Computed values

Within PET-OMAD-S+D3(BJ) (machine-learned potential), the (110) face of niobium arsenide (space group I4_1md) (7.3 Å film) is found to have a specific surface energy of 2.85 J m⁻². Within MACE-MPA-0 (machine-learned potential), rhombohedral germanium monoselenide is found to have a mean atomic volume of 23.5 Å³/atom. When GeSe (Pnma) is measured, the volume is 22.91 Å³/atom (diffraction).